α-silver gallium oxide by r²SCAN → lattice thermal conductivity along the most conductive direction at 300 K (BTE, r2SCAN) 29.02 W m-1 K-1, r2SCAN lattice thermal conductivity for 50 nm grains normalized to the bulk value at 300 K 52 %
tetragonal Fe5B3 [I4/mcm] by r²SCAN+DMFT at 600 K with a fixed double counting → relative resistivity variation (assumed scattering rate 1/τ → 0.1/τ) 13 %, paramagnetic DMFT electronic thermal conductivity at 600 K 16.5 W m-1 K-1
thortveitite-type indium germanate by PBEsol, harmonic → lowest zone-centre optic phonon wavenumber calculated with PBEsol (negative when imaginary) -66 1/cm, PBEsol maximum zone-center phonon frequency without the nonanalytic term 978 1/cm, lowest phonon frequency at cell-doubling q-points (PBEsol, negative if imaginary) -75 1/cm, largest imaginary phonon frequency from PBEsol (shown as negative, 0 if none) -75 1/cm, maximum phonon frequency (PBEsol) 1020 1/cm
tetragonal SnMgTl2Te4 [I-42m] by strained cells' stresses (r²SCAN+rVV10) → input longitudinal modulus for the AMSET calculation 46 GPa
monoclinic Ca4SrO5 [C2/m] by r²SCAN0 → magnetic moment per atom 0.0 μ_B/atom
Ca2TbRuO6 [P21/c], (001) surface by r²SCAN → E_surf 1.2 J m⁻²
tetragonal Zn2ScGe [P4/mmm] by r²SCAN → ΔE_f -0.4 eV per atom
X2-Sc2SiO5 [C2/c] by r²SCAN → r2SCAN high-frequency relative permittivity 3.62
Hg4In5Te [R-3m] by r²SCAN+rVV10 → hyperbolic bandwidth 0.00 eV, C* (CIE L*C*h) 1, L* value 89, red–green coordinate a* 1, b* color value (+ yellow, − blue) 0.0, lowest plasma energy E_p over electric-field directions 5.61 eV
tetragonal SnZrSm [I4/mmm] by r²SCAN → ρ 7.31 g/cm³, energy above the convex hull of competing phases 11 meV/atom, N(E_F) 0.51 per eV per atom
rock-salt magnesium sulfide by r²SCAN+rVV10 → volume per atom 17 Å^3/atom; vs observed: volume 17.61 Å³/atom (diffraction)
cubic Al2Co [Fd-3m] by r²SCAN → modulus of rigidity (G) 85 GPa, Young's modulus E 212 GPa
inverse trirutile WCr2O6 by r²SCAN → lowest zone-centre optical mode frequency 93 1/cm
tetragonal BaO2 [I4/mmm], carriers: holes by PBEsol, with HSE06's band energies → ρ_acoustic/ρ_total for holes, to the nearest 5% 15 %, valence-band DOS mass m*_DOS based on HSE06 band energies 4.39 m₀
Pb7Ti3O20 [Cmmm] by r²SCAN → ρ 8.20 g/cm³, energy above the convex hull of competing phases 43 meV/atom, E_coh 4.62 eV per atom
hexagonal close-packed zinc, spin-restricted by r²SCAN → bulk modulus B_0 78 GPa; vs observed: Zn (P63/mmc): bulk modulus 58.84 GPa (298 K)
hexagonal HgPdSm [P-62m] by r²SCAN+rVV10 → ρ 11.65 g/cm³, energy above the convex hull of competing phases -43 meV/atom, N(E_F) 0.67 per eV per atom
CuPtO2 [Pmmm] by r²SCAN → calculated band gap E_g 0.0 eV
β-TaON [P21/c] by r²SCANh → ΔE_f -2.2 eV per atom
orthorhombic Be2CdSe3 [Fdd2] by AMSET without the carriers' screening of phonons (r²SCAN's bands fitted to HSE06's, with spin-orbit coupling) → electron mobility at 900 K (AMSET) 24 cm² V⁻¹ s⁻¹, n-type PF_max at 900 K calculated with AMSET 12.7 μW/(cm K²), thermoelectric power from AMSET for 10¹⁹ electrons/cm³ at 900 K -367 μV/K, zT_max (n-type, 900 K, assumed κ_lat) 0.63, AMSET electron mobility along the second-best axis at 900 K 26 cm² V⁻¹ s⁻¹, Fröhlich scattering rate for electrons in the pristine material at 900 K 196.7 per ps
triclinic Zr3MgLa2Ba2O12 [P1] by r²SCAN → ρ 6.15 g/cm³, energy above the convex hull of competing phases 46 meV/atom, E_coh 6.79 eV per atom
tetragonal Ta2Ba3O8 [I41/a] by HSE06 → calculated band gap E_g 5.5 eV
tetragonal Al5Hf4 [I4/mmm] by r²SCAN → ρ 8.53 g/cm³, energy above the convex hull of competing phases 99 meV/atom, E_coh 5.25 eV per atom, N(E_F) 0.57 per eV per atom
cubic GaAcO3 [Pm-3m] by r²SCAN → ΔE_f -3.0 eV per atom
hexagonal GaCu2Ba [P63/mmc] by r²SCAN → ρ 6.17 g/cm³, energy above the convex hull of competing phases 4 meV/atom, E_coh 3.42 eV per atom, N(E_F) 0.48 per eV per atom
(20-21)-oriented hexagonal GaSr3Na3P4 surface [P63mc] by r²SCAN+rVV10 (remark: may be polar) → E_surf 0.8 J m⁻²
monoclinic Ni2Ge3O8 [C2/m] by r²SCAN+U → max. atomic moment 1.68 μ_B, saturation magnetisation μ_0M_s 0.00 T, energy change from FM to the most stable non-FM ordering -2 meV per magnetic atom
orthorhombic MgLi2SiS4 [Pmn21] by r²SCAN+rVV10 → ρ 2.03 g/cm³, energy above the convex hull of competing phases -1 meV/atom, E_coh 4.11 eV per atom
(13-3)-oriented monoclinic Ga2TeSe2 surface [Cc] by r²SCAN → E_surf 0.4 J m⁻²
monoclinic zirconium molybdate [C2/c] by r²SCAN → bulk modulus B_0 103 GPa; vs observed: ZrMo2O8 (α, P-31c): bulk modulus 17 GPa
tetragonal In2CuLiSe4 [I-4] by AMSET without the carriers' screening of phonons (r²SCAN's bands fitted to HSE06's, with spin-orbit coupling) → ratio of POP to total scattering rate for electrons in the pristine crystal at T = 900 K 95 %, n-type power factor anisotropy at 900 K (AMSET, best-axis peak over worst-axis value at the same doping) 1.2, AMSET-calculated best-axis power factor (PF) at 900 K, maximized over electron concentration 6.2 μW/(cm K²), σ (AMSET, n_e = 10¹⁹ cm⁻³, T = 900 K) 110 S/cm, electron drift mobility μ computed using AMSET at a carrier density of 10¹⁹ cm⁻³ and 900 K 69 cm² V⁻¹ s⁻¹
orthorhombic MoGd2O6 [P212121], temperature: 300 by Boltzmann equation in the hybrid HSE06 → mode-averaged relative phonon linewidth ⟨Γ/ω⟩ (HSE06 + BTE, 300 K) 3.00 %, wave-like tunneling fraction of κ_L at 300 K from the Boltzmann transport equation with HSE06 16.00 %